Relaxed structures from a DFT study of vanadium (V, which isn't a vacancy) on Ta's site in Ta3N5 (Cmcm)

They can include metastable forms and reference structures, such as a clean host or a free molecule. Learned potentials proposed many of the starting structures, and made any amorphous part.

A periodic cell (N50Ta29V), relaxed in r2SCAN with forces of up to 0.13 eV/Å left:
80
Lattice="0 -10.2616 0 0 0 10.2984 -9.6807 -5.1308 0" pbc="T T T"
Ta -7.729 -11.629 0.608
Ta -3.866 -11.632 0.609
Ta -9.679 -6.481 0.639
Ta -5.81 -6.5 0.609
Ta -1.948 -6.497 0.608
N -5.802 -12.234 0.758
N -7.751 -7.1 0.764
N -3.882 -7.105 0.756
N -0.003 -7.086 0.758
N -1.932 -1.969 0.763
N -7.739 -9.774 1.225
N -3.867 -9.783 1.221
N -5.817 -4.651 1.22
N -1.95 -4.643 1.224
N 0 -9.769 1.251
N -7.741 -12.692 2.563
Ta -3.883 -8.252 2.578
Ta -7.75 -8.243 2.577
Ta -0.013 -8.198 2.556
N -5.814 -7.573 2.578
N -1.951 -7.561 2.565
Ta -5.825 -3.12 2.576
Ta -1.958 -3.114 2.579
N -3.878 -2.442 2.579
N -0.006 -2.39 2.6
N -7.752 -9.775 3.932
N -3.868 -9.791 3.92
N -5.813 -4.661 3.919
N -1.927 -4.644 3.931
N -9.679 -14.856 3.995
N -0.002 -7.063 4.333
N -5.826 -12.25 4.4
N -7.747 -7.09 4.393
N -3.861 -7.117 4.4
N -1.941 -1.956 4.393
Ta -7.775 -11.643 4.541
Ta -3.889 -11.639 4.534
Ta -5.794 -6.508 4.531
Ta -1.907 -6.514 4.538
Ta -0.002 -1.375 4.528
V -0.001 -9.016 5.691
Ta -7.736 -8.889 5.764
Ta -3.826 -8.9 5.772
Ta -5.851 -3.769 5.768
Ta -1.94 -3.76 5.766
N -7.821 -13.464 5.9
N -5.794 -8.315 5.908
N -1.848 -8.332 5.891
N -9.676 -8.218 5.913
N -3.876 -3.185 5.909
N -3.868 -10.755 6.372
N -7.766 -10.746 6.376
N -5.816 -5.625 6.37
N -1.91 -5.616 6.375
N -0.001 -0.372 6.389
N -5.819 -12.981 7.7
Ta -7.769 -12.302 7.699
Ta -3.868 -12.296 7.715
N -7.737 -7.811 7.722
N -3.846 -7.85 7.7
Ta -5.781 -7.164 7.713
Ta -1.878 -7.17 7.699
N -1.928 -2.682 7.721
N -9.672 -12.943 7.779
Ta -9.664 -7.136 7.762
N -3.873 -10.753 9.068
N -7.745 -10.744 9.069
N -9.677 -5.602 9.08
N -5.799 -5.622 9.066
N -1.925 -5.615 9.068
N -7.736 -13.418 9.547
N -9.677 -8.282 9.523
N -5.803 -8.3 9.529
N -1.938 -8.291 9.544
N -3.871 -3.17 9.529
Ta -7.74 -8.899 9.674
Ta -3.868 -8.898 9.673
Ta -0.001 -8.869 9.672
Ta -5.813 -3.767 9.672
Ta -1.941 -3.769 9.674

A periodic cell (N50Ta29V, charge +2), relaxed in r2SCAN with forces of up to 0.28 eV/Å left:
80
Lattice="0 -10.2616 0 0 0 10.2984 -9.6807 -5.1308 0" pbc="T T T"
Ta -7.738 -11.67 0.638
Ta -3.885 -11.644 0.633
Ta -5.789 -6.514 0.636
Ta -1.932 -6.539 0.637
Ta -9.674 -6.54 0.653
N -5.824 -12.26 0.763
N 0.001 -7.175 0.773
N -7.737 -7.12 0.752
N -3.854 -7.127 0.764
N -1.943 -1.99 0.754
N -7.716 -9.818 1.235
N -3.844 -9.798 1.237
N -0.001 -9.821 1.233
N -5.831 -4.668 1.237
N -1.966 -4.685 1.235
Ta -7.677 -8.295 2.547
N -9.68 -7.621 2.504
Ta -2.019 -3.159 2.548
N -7.766 -12.686 2.599
Ta -3.856 -8.266 2.582
Ta -0.009 -8.277 2.598
N -5.781 -7.598 2.562
N -1.916 -7.551 2.599
Ta -5.844 -3.138 2.587
N -3.904 -2.466 2.566
N 0 -9.885 3.949
N -7.748 -9.776 3.946
N -3.857 -9.78 3.94
N -5.83 -4.649 3.943
N -1.922 -4.644 3.943
N -7.716 -7.129 4.341
Ta -9.675 -6.713 4.346
N -1.963 -1.999 4.344
N -5.805 -12.225 4.391
N -3.875 -7.098 4.388
Ta -3.869 -11.632 4.542
N -0.003 -7.137 4.451
Ta -5.805 -6.5 4.549
Ta -7.71 -11.622 4.567
Ta -1.967 -6.487 4.558
N 0.001 -10.105 5.381
Ta -7.734 -8.865 5.778
Ta -3.859 -8.892 5.774
Ta -5.828 -3.759 5.782
Ta -1.951 -3.731 5.777
N -7.74 -13.351 5.931
V -0.01 -8.438 5.903
N -5.805 -8.294 5.92
N -1.936 -8.218 5.934
N -9.677 -8.088 5.938
N -3.871 -3.168 5.919
N -7.779 -10.701 6.402
N -3.842 -10.746 6.38
N -5.828 -5.616 6.383
N -1.911 -5.569 6.399
N -5.795 -12.964 7.737
N -9.679 -12.932 7.706
Ta -7.689 -12.264 7.731
Ta -3.865 -12.277 7.739
N -3.879 -7.834 7.74
Ta -5.795 -7.147 7.742
Ta -1.977 -7.128 7.729
N -7.725 -7.854 7.766
N -1.947 -2.708 7.759
Ta -9.674 -7.287 7.934
N -9.677 -5.645 8.983
N -7.705 -10.762 9.093
N -3.876 -10.763 9.089
N -5.806 -5.633 9.088
N -1.969 -5.628 9.093
N -7.763 -13.443 9.52
N -1.914 -8.309 9.52
N -9.679 -8.363 9.554
N -5.777 -8.316 9.557
N -3.899 -3.186 9.552
Ta -7.665 -8.931 9.693
Ta -3.85 -8.914 9.691
Ta -0.001 -8.91 9.692
Ta -5.831 -3.784 9.692
Ta -2.016 -3.798 9.702

A periodic cell (N50Ta29V, charge +4), relaxed in r2SCAN with forces of up to 0.94 eV/Å left:
80
Lattice="0 -10.2616 0 0 0 10.2984 -9.6807 -5.1308 0" pbc="T T T"
Ta -7.73 -11.624 0.613
Ta -3.886 -11.631 0.604
Ta -9.637 -6.493 0.61
Ta -5.761 -6.49 0.613
Ta -1.929 -6.514 0.675
N -1.916 -1.974 0.741
N -9.664 -12.262 0.768
N -5.816 -12.242 0.763
N -7.712 -7.104 0.751
N -3.843 -7.111 0.785
N -9.67 -14.92 1.211
N -7.688 -9.774 1.214
N -3.846 -9.784 1.221
N -5.845 -4.652 1.22
N -1.985 -4.641 1.235
Ta -9.653 -13.423 2.54
Ta -7.648 -8.261 2.55
N -9.658 -7.518 2.55
Ta -2.008 -3.091 2.535
N -7.772 -12.682 2.596
Ta -3.821 -8.292 2.604
N -5.745 -7.607 2.595
N -1.891 -7.555 2.575
Ta -5.842 -3.132 2.568
N -3.896 -2.446 2.572
N -7.801 -9.763 3.92
N -5.731 -4.665 3.918
N -1.868 -4.593 3.899
N -3.754 -9.799 3.959
N -9.483 -14.92 4.059
Ta -9.644 -6.605 4.288
N -5.835 -12.244 4.397
N -7.694 -7.094 4.369
Ta -1.92 -6.387 4.43
N -1.941 -1.979 4.376
Ta -3.888 -11.653 4.524
Ta -7.729 -11.596 4.52
N -3.781 -7.171 4.486
N -0.046 -7.183 4.493
Ta -5.748 -6.495 4.518
V -9.463 -13.848 5.566
Ta -4.009 -8.938 5.821
Ta -7.787 -8.846 5.779
Ta -5.774 -3.776 5.777
Ta -1.918 -3.694 5.801
N -7.744 -13.465 5.91
N -5.851 -8.35 5.921
N -9.673 -7.983 5.9
N -3.841 -3.191 5.897
N -1.772 -9.22 6.168
N -0.98 -10.129 6.341
N -1.873 -5.653 6.298
N -4.094 -10.801 6.365
N -7.818 -10.721 6.353
N -5.795 -5.638 6.355
N -3.768 -7.805 7.594
N -5.811 -12.992 7.7
Ta -3.905 -12.283 7.72
Ta -7.763 -12.245 7.718
N -7.726 -7.801 7.739
N -0.011 -7.751 7.689
Ta -5.765 -7.13 7.735
N -1.945 -2.742 7.734
Ta -1.871 -6.979 7.822
Ta -0.004 -2.078 7.897
N -9.653 -5.592 8.989
N -3.819 -10.752 9.07
N -7.715 -10.735 9.07
N -5.76 -5.623 9.073
N -1.882 -5.582 9.108
N -7.749 -13.404 9.513
N -9.662 -8.298 9.522
N -5.738 -8.3 9.503
N -1.914 -8.253 9.549
Ta -9.669 -13.973 9.633
N -3.892 -3.165 9.552
Ta -7.658 -8.891 9.665
Ta -3.815 -8.905 9.691
Ta -5.829 -3.762 9.671
Ta -1.993 -3.721 9.724

A periodic cell (N50Ta29V, charge -2, atomic moments summing to 1.8 μB), relaxed in r2SCAN with forces of up to 0.28 eV/Å left:
80
Lattice="0 -10.2616 0 0 0 10.2984 -9.6807 -5.1308 0" pbc="T T T"
Ta -7.742 -11.633 0.605
Ta -3.864 -11.635 0.615
Ta -9.678 -6.492 0.631
Ta -5.806 -6.505 0.618
Ta -1.926 -6.504 0.608
N -9.679 -12.222 0.752
N -5.803 -12.233 0.761
N -7.745 -7.098 0.76
N -3.876 -7.103 0.757
N -1.937 -1.968 0.762
N -9.677 -14.908 1.224
N -7.749 -9.782 1.225
N -3.881 -9.783 1.224
N -5.801 -4.652 1.225
N -1.934 -4.652 1.224
N -7.737 -12.698 2.572
Ta -7.772 -8.251 2.582
Ta -3.888 -8.245 2.577
Ta -0.012 -8.247 2.602
N -5.814 -7.566 2.571
N -1.946 -7.57 2.568
Ta -5.816 -3.112 2.582
Ta -1.932 -3.119 2.585
N -0.003 -2.465 2.561
N -3.869 -2.43 2.575
N -7.728 -9.784 3.93
N -3.87 -9.782 3.92
N -0.01 -9.766 3.898
N -5.812 -4.652 3.921
N -1.96 -4.654 3.929
N -0.001 -7.043 4.345
N -5.801 -12.24 4.386
N -7.748 -7.089 4.387
N -3.88 -7.105 4.382
N -1.931 -1.965 4.391
Ta -7.76 -11.663 4.548
Ta -3.861 -11.631 4.533
Ta -5.812 -6.496 4.537
Ta -1.919 -6.529 4.55
Ta -9.673 -6.429 4.595
V -0.007 -8.88 5.678
Ta -7.742 -8.9 5.757
Ta -3.836 -8.881 5.772
Ta -1.936 -3.765 5.759
Ta -5.845 -3.749 5.779
N -7.757 -13.412 5.901
N -9.676 -8.329 5.912
N -5.801 -8.296 5.913
N -1.922 -8.286 5.905
N -3.872 -3.164 5.909
N -7.733 -10.746 6.385
N -3.86 -10.744 6.373
N -9.665 -5.605 6.386
N -5.814 -5.614 6.374
N -1.932 -5.616 6.382
N -5.803 -12.978 7.72
Ta -7.768 -12.308 7.691
Ta -3.86 -12.286 7.713
N -7.74 -7.822 7.725
N -3.873 -7.847 7.727
Ta -5.801 -7.157 7.717
Ta -1.888 -7.179 7.694
Ta -9.67 -7.105 7.68
N -1.934 -2.688 7.72
N -9.676 -12.918 7.795
N -7.738 -10.748 9.072
N -3.879 -10.746 9.07
N -5.797 -5.616 9.071
N -1.94 -5.619 9.07
N -0.002 -0.483 9.087
N -7.731 -13.431 9.549
N -5.814 -8.292 9.538
N -1.944 -8.302 9.548
N -3.865 -3.161 9.536
N -0.001 -3.167 9.538
Ta -7.765 -8.895 9.671
Ta -3.879 -8.89 9.673
Ta -0.001 -8.89 9.66
Ta -5.808 -3.763 9.678
Ta -1.926 -3.77 9.673

A periodic cell (N50Ta29V, charge -4), relaxed in r2SCAN with forces of up to 0.13 eV/Å left:
80
Lattice="0 -10.2616 0 0 0 10.2984 -9.6807 -5.1308 0" pbc="T T T"
Ta -7.739 -11.632 0.615
Ta -3.85 -11.637 0.624
Ta -5.798 -6.516 0.621
Ta -1.915 -6.508 0.622
Ta -9.667 -6.476 0.666
N -9.67 -12.201 0.754
N -5.792 -12.236 0.773
N -7.738 -7.096 0.763
N -3.873 -7.109 0.763
N -1.934 -1.969 0.769
N -9.641 -14.894 1.224
N -7.72 -9.777 1.236
N -3.878 -9.784 1.236
N -5.8 -4.657 1.241
N -1.929 -4.652 1.233
N -7.715 -12.686 2.583
Ta -7.777 -8.251 2.602
Ta -3.884 -8.244 2.598
Ta -0.01 -8.23 2.638
N -9.68 -7.625 2.555
N -1.95 -7.565 2.568
N -5.806 -7.547 2.585
Ta -5.81 -3.11 2.596
Ta -1.913 -3.121 2.619
N -3.862 -2.413 2.588
N -0.051 -9.787 3.819
N -7.717 -9.783 3.933
N -3.878 -9.785 3.925
N -5.809 -4.656 3.929
N -1.986 -4.66 3.931
N -5.793 -12.248 4.409
N -9.674 -12.11 4.355
N -7.754 -7.066 4.415
N -3.871 -7.113 4.412
N -1.918 -1.957 4.418
Ta -3.858 -11.633 4.536
Ta -5.809 -6.5 4.533
Ta -7.759 -11.669 4.577
Ta -1.916 -6.529 4.575
Ta -9.662 -6.403 4.697
V -9.678 -14.053 5.532
Ta -7.742 -8.906 5.752
Ta -3.816 -8.888 5.803
Ta -5.846 -3.762 5.81
Ta -1.934 -3.767 5.773
N -7.79 -13.452 5.883
N -9.672 -8.374 5.915
N -5.801 -8.302 5.92
N -1.878 -8.332 5.893
N -3.87 -3.172 5.904
N -7.696 -10.752 6.405
N -3.854 -10.751 6.388
N -5.793 -5.619 6.394
N -1.931 -5.625 6.399
N -9.655 -5.513 6.472
N -5.804 -12.992 7.727
Ta -7.77 -12.317 7.691
Ta -3.86 -12.297 7.725
N -3.867 -7.882 7.725
N -7.735 -7.816 7.745
Ta -5.797 -7.17 7.721
Ta -1.867 -7.189 7.698
Ta -9.667 -7.07 7.654
N -1.934 -2.692 7.72
N -9.67 -12.898 7.811
N -7.737 -10.752 9.077
N -3.869 -10.747 9.079
N -5.783 -5.617 9.082
N -1.958 -5.626 9.075
N -0.022 -0.49 9.114
N -5.81 -8.293 9.547
N -3.86 -3.163 9.547
N 0 -3.186 9.55
N -7.719 -13.434 9.566
N -1.94 -8.306 9.564
Ta -9.677 -14.027 9.653
Ta -7.771 -8.893 9.673
Ta -3.874 -8.885 9.689
Ta -5.806 -3.765 9.7
Ta -1.912 -3.771 9.685

A periodic cell (N50Ta29V, charge -4, atomic moments summing to 3.4 μB), relaxed in r2SCAN with forces of up to 0.15 eV/Å left:
80
Lattice="0 -10.2616 0 0 0 10.2984 -9.6807 -5.1308 0" pbc="T T T"
Ta -7.74 -11.631 0.616
Ta -3.862 -11.643 0.619
Ta -9.68 -6.5 0.634
Ta -5.807 -6.509 0.615
Ta -1.915 -6.499 0.612
N -0.002 -7.09 0.727
N -5.808 -12.238 0.751
N -7.738 -7.097 0.771
N -3.872 -7.102 0.761
N -1.937 -1.971 0.765
N -7.742 -9.782 1.232
N -3.88 -9.784 1.226
N -0.004 -9.775 1.212
N -5.8 -4.649 1.228
N -1.924 -4.65 1.231
N -7.741 -12.68 2.567
Ta -0.011 -8.258 2.612
Ta -7.777 -8.246 2.588
Ta -3.884 -8.235 2.578
N -5.812 -7.553 2.576
N -1.947 -7.558 2.565
Ta -5.819 -3.107 2.581
Ta -1.936 -3.114 2.59
N 0 -2.47 2.566
N -3.869 -2.425 2.578
N -7.731 -9.784 3.929
N -3.878 -9.78 3.913
N -0.007 -9.774 3.852
N -1.979 -4.655 3.927
N -5.821 -4.646 3.918
N -5.796 -12.233 4.39
N -7.749 -7.072 4.39
N -3.882 -7.101 4.378
N -0.001 -7.034 4.361
N -1.923 -1.953 4.397
Ta -3.858 -11.627 4.533
Ta -5.816 -6.497 4.534
Ta -7.75 -11.666 4.555
Ta -1.916 -6.534 4.561
Ta -9.674 -6.405 4.608
V -0.004 -8.877 5.706
Ta -7.75 -8.902 5.753
Ta -3.851 -8.877 5.772
Ta -1.931 -3.76 5.75
Ta -5.833 -3.745 5.776
N -7.734 -13.402 5.9
N -9.674 -8.35 5.895
N -5.807 -8.285 5.899
N -1.952 -8.267 5.9
N -3.87 -3.159 5.902
N -7.714 -10.742 6.39
N -3.844 -10.746 6.378
N -9.67 -5.626 6.411
N -5.799 -5.613 6.379
N -1.931 -5.608 6.387
N -5.799 -12.985 7.728
Ta -7.757 -12.317 7.685
Ta -3.846 -12.295 7.71
N -7.737 -7.851 7.733
N -3.883 -7.862 7.727
Ta -5.807 -7.161 7.712
Ta -1.904 -7.182 7.686
Ta -9.668 -7.121 7.673
N -1.933 -2.713 7.723
N -0.001 -7.774 7.784
N -7.736 -10.75 9.07
N -3.876 -10.751 9.07
N -5.805 -5.617 9.071
N -1.955 -5.618 9.07
N -0.001 -0.496 9.083
N -7.739 -13.438 9.533
N -5.809 -8.288 9.549
N -1.947 -8.306 9.536
N -3.868 -3.161 9.537
N -9.678 -8.306 9.56
Ta -7.767 -8.898 9.66
Ta -3.89 -8.896 9.678
Ta -0.007 -8.897 9.653
Ta -5.805 -3.756 9.678
Ta -1.927 -3.765 9.664

A periodic cell (N50Ta29V, charge -3, atomic moments summing to 2.6 μB), relaxed in r2SCAN with forces of up to 0.17 eV/Å left:
80
Lattice="0 -10.2616 0 0 0 10.2984 -9.6807 -5.1308 0" pbc="T T T"
Ta -7.747 -11.631 0.61
Ta -3.863 -11.635 0.615
Ta -9.675 -6.491 0.631
Ta -5.805 -6.504 0.616
Ta -1.922 -6.504 0.617
N 0.001 -7.089 0.73
N -5.804 -12.234 0.757
N -7.744 -7.097 0.762
N -3.878 -7.104 0.754
N -1.937 -1.966 0.765
N -9.678 -14.903 1.211
N -7.743 -9.784 1.231
N -3.883 -9.781 1.226
N -1.933 -4.654 1.23
N -5.799 -4.65 1.227
N -7.736 -12.686 2.566
Ta -7.774 -8.251 2.586
Ta -0.015 -8.26 2.61
Ta -3.89 -8.24 2.58
N -5.818 -7.556 2.571
N -1.95 -7.557 2.562
Ta -5.819 -3.108 2.58
Ta -1.933 -3.116 2.591
N -0.003 -2.472 2.557
N -3.868 -2.424 2.572
N -7.723 -9.784 3.929
N -3.869 -9.78 3.914
N -0.012 -9.771 3.854
N -1.97 -4.657 3.927
N -5.813 -4.649 3.918
N -5.793 -12.235 4.379
N -7.756 -7.075 4.388
N -3.886 -7.104 4.381
N -0.001 -7.03 4.351
N -1.926 -1.955 4.389
Ta -3.858 -11.625 4.538
Ta -5.819 -6.498 4.536
Ta -7.758 -11.67 4.556
Ta -1.923 -6.535 4.561
Ta -9.674 -6.401 4.608
Ta -7.747 -8.904 5.749
V 0 -8.879 5.701
Ta -1.933 -3.769 5.748
Ta -3.843 -8.873 5.769
Ta -5.83 -3.743 5.773
N -7.729 -13.398 5.897
N -9.677 -8.351 5.909
N -5.811 -8.287 5.908
N -1.947 -8.268 5.907
N -3.863 -3.158 5.906
N -7.717 -10.743 6.391
N -3.854 -10.743 6.377
N -9.669 -5.628 6.41
N -5.809 -5.611 6.376
N -1.942 -5.611 6.388
N -5.791 -12.982 7.729
Ta -7.753 -12.313 7.685
Ta -3.849 -12.288 7.711
N -3.884 -7.857 7.729
N -7.738 -7.849 7.739
Ta -5.804 -7.159 7.709
Ta -1.899 -7.181 7.691
Ta -9.669 -7.118 7.674
N -1.934 -2.708 7.731
N -9.676 -12.904 7.788
N -7.734 -10.75 9.071
N -3.873 -10.748 9.07
N -5.806 -5.618 9.07
N -1.951 -5.62 9.072
N -0.001 -0.492 9.083
N -7.731 -13.436 9.541
N -5.813 -8.29 9.545
N -1.947 -8.307 9.54
N -3.864 -3.16 9.545
Ta -0.004 -8.893 9.65
N 0 -3.179 9.56
Ta -7.764 -8.9 9.665
Ta -3.885 -8.893 9.678
Ta -5.808 -3.765 9.676
Ta -1.927 -3.775 9.67

A periodic cell (N50Ta29V, charge -1, atomic moments summing to 0.9 μB), relaxed in r2SCAN with forces of up to 0.16 eV/Å left:
80
Lattice="0 -10.2616 0 0 0 10.2984 -9.6807 -5.1308 0" pbc="T T T"
Ta -7.729 -11.629 0.607
Ta -3.862 -11.636 0.611
Ta -9.676 -6.497 0.629
Ta -5.806 -6.507 0.613
Ta -1.939 -6.5 0.612
N -9.679 -12.226 0.763
N -5.801 -12.234 0.761
N -7.745 -7.102 0.762
N -3.877 -7.105 0.759
N -1.933 -1.971 0.764
N -9.679 -14.912 1.248
N -7.748 -9.78 1.223
N -3.874 -9.786 1.222
N -5.809 -4.654 1.222
N -1.936 -4.649 1.222
N -7.74 -12.699 2.571
Ta -7.761 -8.254 2.577
Ta -3.882 -8.255 2.577
Ta -0.009 -8.231 2.56
N -5.81 -7.576 2.574
N -1.942 -7.569 2.568
Ta -5.818 -3.121 2.579
Ta -1.939 -3.12 2.581
N -3.872 -2.444 2.577
N 0 -2.434 2.578
N -7.748 -9.79 3.931
N -3.864 -9.793 3.92
N -5.815 -4.661 3.921
N -1.93 -4.659 3.929
N -9.671 -14.888 3.965
N -5.813 -12.249 4.394
N -7.741 -7.103 4.389
N -3.867 -7.116 4.392
N -0.001 -7.107 4.368
N -1.936 -1.973 4.39
Ta -7.76 -11.663 4.547
Ta -3.868 -11.642 4.531
Ta -5.804 -6.506 4.532
Ta -1.916 -6.528 4.548
Ta -9.673 -6.489 4.587
V -0.01 -8.924 5.632
Ta -7.733 -8.905 5.761
Ta -3.828 -8.896 5.773
Ta -5.853 -3.763 5.778
Ta -1.942 -3.772 5.763
N -7.781 -13.442 5.91
N -9.674 -8.279 5.909
N -5.798 -8.314 5.914
N -1.894 -8.312 5.913
N -3.872 -3.183 5.908
N -7.75 -10.754 6.381
N -3.863 -10.756 6.37
N -9.678 -5.564 6.364
N -5.815 -5.626 6.37
N -1.923 -5.624 6.38
N -5.808 -12.98 7.712
Ta -7.768 -12.313 7.698
Ta -3.863 -12.293 7.713
N -3.866 -7.852 7.718
N -7.742 -7.823 7.723
Ta -5.797 -7.163 7.714
Ta -1.888 -7.181 7.704
Ta -9.67 -7.099 7.693
N -1.93 -2.688 7.717
N -9.676 -12.932 7.792
N -3.875 -10.752 9.069
N -7.74 -10.749 9.072
N -5.796 -5.621 9.069
N -1.933 -5.619 9.072
N -0.001 -0.474 9.084
N -5.811 -8.296 9.536
N -3.866 -3.165 9.533
N 0 -3.151 9.527
N -7.731 -13.43 9.55
N -1.942 -8.3 9.55
Ta -7.759 -8.895 9.664
Ta -3.877 -8.896 9.671
Ta -0.002 -8.878 9.661
Ta -5.809 -3.768 9.676
Ta -1.928 -3.768 9.667

A periodic cell (N50Ta29V, charge +1, atomic moments summing to 1 μB), relaxed in r2SCAN with forces of up to 0.40 eV/Å left:
80
Lattice="0 -10.2616 0 0 0 10.2984 -9.6807 -5.1308 0" pbc="T T T"
Ta -7.737 -11.676 0.636
Ta -3.881 -11.644 0.633
Ta -5.792 -6.513 0.636
Ta -1.933 -6.545 0.637
Ta -9.675 -6.531 0.653
N -5.816 -12.257 0.763
N 0.001 -7.171 0.776
N -7.741 -7.119 0.751
N -3.862 -7.124 0.763
N -1.94 -1.989 0.753
N -7.722 -9.819 1.236
N -3.854 -9.799 1.239
N -0.002 -9.816 1.221
N -5.823 -4.668 1.239
N -1.963 -4.687 1.237
Ta -7.682 -8.296 2.549
N 0 -2.489 2.501
N -7.754 -12.69 2.587
Ta -3.862 -8.266 2.585
Ta -0.01 -8.28 2.612
N -5.789 -7.598 2.557
N -1.928 -7.557 2.587
Ta -2.015 -3.162 2.55
Ta -5.84 -3.137 2.59
N -3.895 -2.464 2.562
N -9.679 -15.015 3.94
N -7.739 -9.779 3.945
N -3.863 -9.778 3.939
N -5.825 -4.649 3.941
N -1.93 -4.646 3.944
N -7.715 -7.135 4.339
Ta -9.675 -6.708 4.349
N -1.964 -2.001 4.343
N -5.796 -12.22 4.381
N -3.883 -7.091 4.376
N -0.001 -7.113 4.411
Ta -3.867 -11.626 4.545
Ta -7.717 -11.634 4.568
Ta -5.803 -6.494 4.554
Ta -1.955 -6.5 4.565
N 0 -10.128 5.373
Ta -7.728 -8.867 5.772
Ta -3.843 -8.882 5.779
Ta -5.838 -3.752 5.787
Ta -1.953 -3.736 5.773
N -7.706 -13.34 5.929
V -0.003 -8.448 5.89
N -5.809 -8.289 5.923
N -1.973 -8.204 5.936
N -9.676 -8.092 5.941
N -3.866 -3.163 5.92
N -7.777 -10.703 6.403
N -3.839 -10.746 6.383
N -5.826 -5.616 6.386
N -1.909 -5.57 6.403
N -9.678 -12.918 7.744
Ta -7.705 -12.272 7.722
Ta -3.866 -12.275 7.736
Ta -5.796 -7.15 7.743
Ta -1.962 -7.142 7.721
N -5.788 -12.967 7.752
N -7.727 -7.857 7.767
N -3.889 -7.836 7.757
N -1.947 -2.712 7.761
Ta -9.675 -7.291 7.933
N -9.677 -5.642 8.978
N -7.697 -10.764 9.092
N -3.874 -10.762 9.089
N -5.809 -5.633 9.088
N -1.975 -5.632 9.093
N -7.752 -13.443 9.538
N -1.926 -8.312 9.538
N -5.787 -8.315 9.564
N -3.891 -3.185 9.559
N 0 -3.235 9.553
Ta -7.672 -8.936 9.695
Ta -3.858 -8.912 9.692
Ta -0.002 -8.894 9.672
Ta -5.827 -3.782 9.691
Ta -2.013 -3.806 9.7

A periodic cell (N50Ta29V, charge +3, atomic moments summing to 0.7 μB), relaxed in r2SCAN with forces of up to 0.37 eV/Å left:
80
Lattice="0 -10.2616 0 0 0 10.2984 -9.6807 -5.1308 0" pbc="T T T"
Ta -7.722 -11.658 0.63
Ta -3.885 -11.637 0.635
Ta -5.788 -6.511 0.636
Ta -1.948 -6.526 0.629
Ta -9.674 -6.531 0.662
N -9.679 -12.28 0.762
N -5.821 -12.254 0.771
N -7.738 -7.115 0.757
N -3.855 -7.124 0.769
N -1.941 -1.985 0.762
N -7.707 -9.813 1.238
N -3.843 -9.793 1.238
N -0.001 -9.798 1.231
N -5.83 -4.663 1.237
N -1.976 -4.68 1.238
Ta -7.668 -8.294 2.548
Ta -0.006 -8.221 2.529
N -9.678 -7.624 2.514
Ta -2.025 -3.16 2.549
N -7.769 -12.69 2.606
Ta -3.858 -8.266 2.585
N -5.778 -7.594 2.57
N -1.912 -7.553 2.601
Ta -5.839 -3.139 2.587
N -3.904 -2.466 2.575
N -0.003 -9.913 3.928
N -7.736 -9.774 3.945
N -3.854 -9.784 3.941
N -5.835 -4.653 3.943
N -1.92 -4.643 3.944
N -5.808 -12.233 4.402
N -7.716 -7.135 4.357
N -3.87 -7.108 4.398
Ta -9.677 -6.762 4.357
N -1.961 -2.001 4.358
Ta -3.873 -11.634 4.545
N -0.002 -7.113 4.452
Ta -1.973 -6.473 4.548
Ta -7.698 -11.606 4.554
Ta -5.799 -6.501 4.551
N -9.677 -15.183 5.266
Ta -7.725 -8.865 5.794
Ta -3.859 -8.898 5.775
Ta -5.825 -3.769 5.785
Ta -1.961 -3.734 5.794
N -7.764 -13.401 5.935
N -5.802 -8.295 5.927
N -1.909 -8.272 5.942
V -0.001 -8.333 5.917
N -3.873 -3.169 5.921
N -9.676 -8.107 5.952
N -7.751 -10.715 6.393
N -3.844 -10.749 6.382
N -5.818 -5.621 6.386
N -1.946 -5.585 6.39
N -5.797 -12.963 7.729
N -9.676 -12.875 7.71
Ta -3.867 -12.274 7.74
Ta -7.673 -12.245 7.749
N -3.876 -7.836 7.737
Ta -5.792 -7.147 7.743
Ta -1.991 -7.115 7.748
N -7.724 -7.857 7.768
N -1.948 -2.715 7.761
Ta -9.673 -7.293 7.943
N -9.676 -5.639 8.982
N -7.69 -10.751 9.096
N -3.873 -10.761 9.091
N -5.807 -5.63 9.092
N -1.982 -5.618 9.095
N -7.763 -13.435 9.521
N -1.911 -8.304 9.521
N -9.679 -8.352 9.569
N -5.774 -8.309 9.56
N -3.901 -3.178 9.554
Ta -9.68 -14.039 9.678
Ta -7.66 -8.912 9.7
Ta -3.85 -8.914 9.693
Ta -5.829 -3.785 9.695
Ta -2.019 -3.782 9.707
